| Crystal | Space group | System | Method | Remark | Result | experimental value |
|---|---|---|---|---|---|---|
| ZnPbGeO4 | Pmc21 | - | HSE06 | - | volume 13.0 Å³ per atom | - |
| W2Si | I4/mcm | - | r2SCAN-L | - | density of states within about 0.2 eV of the Fermi level 0.602 states/eV per atom | - |
| GeBiO2I | I4mm | - | PBEsol | without LO-TO splitting | highest zone-center phonon 404 cm⁻¹ | - |
| ZnHgBe₂Se₄ | Cm | - | r2SCAN | - | electron effective mass 0.15 electron masses | - |
| CuLu₂O₄ | Cmce | - | PBEsol | - | lowest optical phonon at the zone centre (negative if imaginary) -182.9 cm⁻¹ | - |
| SiGeS4 | I41/a | - | r2SCAN+rVV10 | doubtful: it includes the strain energy of another functional's geometry | formation energy -0.61 eV per atom | - |
| RbYS2 | P63/mmc | +1.5% biaxial strain in the (10-10) plane | PET-OMat-S (machine-learned potential) | - | energy relative to the unstrained cell 3.206 meV/atom; mean in-plane stress, positive in tension 1.219 GPa | - |
| ZnMgSrN₂ | I4mm | - | PBEsol | - | lowest optical phonon at the zone centre (negative if imaginary) -178.4 cm⁻¹ | - |
| CaC2-type SrC₂ | - | biaxially strained by -3% in the (001) plane | SCAN0 | - | theoretical band gap 3.68 eV | - |
| PtTe₅ | Cmmm | under 1.5 GPa pressure | optB88-vdW | without LO-TO splitting | highest zone-center phonon 158 cm⁻¹ | - |
| antiperovskite AlLu₃C | Pm3̄m | - | SCAN+rVV10 | - | formation energy -0.56 eV per atom | - |
| Cu₅Ag | P4/mmm | under 10 GPa pressure | BEEF-vdW | - | lowest optical phonon at the zone centre (negative if imaginary) 87.09 cm⁻¹ | - |
| GaInN₂ | P3m1 | ε = -3% along [0001], all other strain components zero | r2SCANh | - | theoretical band gap 1.58 eV | In0.5Ga0.5N (alloy, wurtzite, P63mc): band gap = 1.75 eV (film, 295 K, optical absorption) |
| InGe | Fd3̄m | - | PBEsol+SOC | doubtful | mean Fermi velocity 9.988 10⁵ m/s | - |
| Zr₃TeS₃Se₂ | Cm | - | MN12-SX | - | theoretical band gap 0.71 eV | - |
| Ca₂SSe | R3̄m | biaxially strained by -1.5% in the (0001) plane | OFR2 | - | energy relative to the unstrained cell 4.216 meV/atom; mean in-plane stress, positive in tension -1.747 GPa | - |